{"formula": "alpha-elemental tin", "case": "+3% (001) biaxial strain", "xc": "GGA-PBEsol", "polycrystalline P-wave velocity [km/s]": 3.423, "isotropic aggregate VS [km/s]": 1.944, "ΘD (elastic) [K]": 195.3, "experimental value": "unstrained Sn (I41/amd): longitudinal speed of sound = 3.38 km/s (293 K), transverse speed of sound = 1.67 km/s (polycrystal, 295 K); unstrained Sn (gray, Fd-3m): Debye temperature = 210 K"}